With PBEsol, we obtain for Br6LiRb2Rh (#164) a calculated band gap of 1.37 eV.
Calculations on Br6LuRb3 (#148) with HISS yield a calculated band gap of 6.09 eV.
Calculations on Sr2Ag (Pnnm) with WC yield a calculated band gap of 0.00 eV.
With HSE06, we obtain for BeTe2Zn (#160) (+1.2% isotropic strain within the (0001) plane) a calculated band gap of 2.75 eV.
With evGW0@r2SCAN, we obtain for Al5AsBi2P2 (#119) a calculated band gap of 1.07 eV.
With MS1, we obtain for C2Fe2La (#139) a calculated band gap of 0.00 eV.
Calculations on Sn2STe3 (P-3m1) (on the lattice of Mo2STe3) with LDA+SOC yield a calculated band gap of 0.00 eV.
Calculations on InMg4Pd3 (#123) (in the Mg4Ag3In lattice) with r2SCAN+D3(BJ) yield a calculated band gap of 0.00 eV.
Calculations on Ca4SSe7Si2 (#6) (-0.8% isotropic strain within the (100) plane) with PBEsol0 yield a calculated band gap of 3.96 eV.
Calculations on chalcopyrite zinc silicon phosphide (#122) (-1% [110] uniaxial strain) with AM05 yield a calculated band gap of 1.28 eV. Experiment gives unstrained ZnSiP2 (chalcopyrite, I-42d) a band gap of 2.1 eV.
Calculations on Co2Ge2In (#12) with LDA yield a calculated band gap of 0.00 eV.
Calculations on In4SbSn (#99) with HSE06 yield a calculated band gap of 0.00 eV.
Calculations on CdPtSn2O6 (Cmmm) (at 3 GPa) with HSE06 (remark: doubtful) yield a calculated band gap of 0.30 eV.
With HSE06, we obtain for AlInP2 (#115) (+2% isotropic strain within the (001) plane) a calculated band gap of 2.38 eV. As measured, Al0.5In0.5P (alloy, F-43m) has a smallest direct gap of 2.69 eV (film, 5 K).
Calculations on BeCdGe2Sb4 (#82) with HSE06 yield a calculated band gap of 0.45 eV.
With LDA, we obtain for BeCdGe2Bi4 (I-4) a calculated band gap of 0.00 eV.